Ge3Si (space group P-4m2, tetragonal) (+3% strain applied along the [001] axis) was studied in MS2, where its energy difference ΔE with respect to the unstrained lattice equals 6.788 meV per atom and its uniaxial normal stress (compression negative) equals 3.388 GPa.
Within r²SCAN, NbZr3N4 (space group P-6m2) is found to have an electronic DOS in a window of about ±0.2 eV centered on the Fermi energy of 0.378 states/eV per atom.
TiAu2In (space group Fm-3m) was studied in PET-OMAD-S (machine-learned potential), where its average volume per atom equals 17.6 Å^3/atom. Experiment gives it a volume of 17.38 Å³/atom (diffraction).
Within r²SCAN, rhombohedral NaN3 ((0001) in-plane biaxial strain of -1.6%) is found to have a cell parameter a of 3.530 Å, a c of 15.37 Å, a calculated density of 1.952 g cm⁻³, an average distance from each atom to its closest neighbor of 1.500 Å, a shortest Na nearest-neighbour distance of 2.463 Å and a longest Na–X distance (X = first-shell neighbor) of 2.463 Å. As measured, unstrained NaN3 (NaHF2 type, R-3m) has a = 3.63, c = 15.2 Å (hexagonal axes). As measured, unstrained NaN3 (R-3m) has a density of 1.8 g/cm³.
Within PBEsol, rock-salt MgSe (space group Fm-3m) (at 1.5 GPa) is found to have a ν (Hill average) of 0.229, an isotropic aggregate V_P of 5.561 km/s, a speed of sound (shear waves, polycrystal) of 3.299 km/s and an elastic-constant Debye temperature T_D of 402.1 K.
Within PBEsol, VMoN2 (space group Pmm2, orthorhombic) is found to have a lowest zone-centre optic mode frequency (negative when imaginary) of 236.4 1/cm.
HfSiC2 (space group R3m, rhombohedral) (+2% strain applied along the [0001] axis) was studied in r²SCAN (remark: doubtful), where its electron effective mass equals 0.63 m0.
α-B (space group R-3m) (-2.4% biaxial strain in the (10-10) plane, other dimensions held) was studied in PBEsol, where its calculated energy gap equals 1.18 eV. In the lab, unstrained B (phase not stated) shows a band gap of 1.44 eV (thermal gap from intrinsic conduction, resistance versus temperature).
Within PBEsol, rock-salt SnSb (remark: without LO-TO splitting) is found to have an ω_max(Γ) of 87 1/cm.
Within PBEsol, ScAl2In (space group P4/mmm, tetragonal) is found to have an isotropic aggregate V_P of 5.782 km/s, a speed of sound (shear waves, polycrystal) of 3.465 km/s and an elastic-constant Debye temperature T_D of 431.5 K.
Sc2AsP (space group P4/mmm, tetragonal) was studied in PBEsol, where its calculated density equals 4.291 g cm⁻³, its average distance from each atom to its closest neighbor equals 2.666 Å, its average distance from As to its 6 nearest neighbors equals 2.666 Å and its average distance from P to its 6 nearest neighbors equals 2.666 Å.
Within r2SCAN+rVV10, MgO ((110) in-plane biaxial strain of +1%) is found to have an energy difference ΔE with respect to the unstrained lattice of 1.981 meV per atom and a mean in-plane stress σ_∥ (positive = tensile) of 4.035 GPa.
delta′-NbN ((0001) in-plane biaxial strain of +2%) was studied in r²SCAN, where its electronic DOS in a window of about ±0.2 eV centered on the Fermi energy equals 0.195 states/eV per atom, its Fermi velocity averaged over the Fermi surface equals 4.703 10⁵ m/s, its free-carrier plasma energy averaged over all directions equals 3.298 eV, its in-plane Drude plasma frequency equals 3.074 eV, its Drude plasma frequency for light polarized along c equals 3.705 eV and its mean ρ_0 × λ over crystal directions equals 22.57 10⁻¹⁶ Ω m². In the lab, NbN (Fm-3m) shows a plasma energy of 7.17 eV (film, 295 K, Drude-Lorentz fit to published optical spectra).
Within PBEsol, Y2MgB6 (space group R-3m, rhombohedral) is found to have an average volume per atom of 11.1 Å^3/atom.
Within TPSS, SrSe (space group Fm-3m) (on the lattice of SrS) is found to have a calculated energy gap of 2.00 eV. As measured, unstrained SrSe (NaCl type, Fm-3m) has an optical gap of 3.73 eV (300 K, absorption edge).
Ni3Pb (space group Pm-3m) was studied in LDA, where its average volume per atom equals 12.7 Å^3/atom.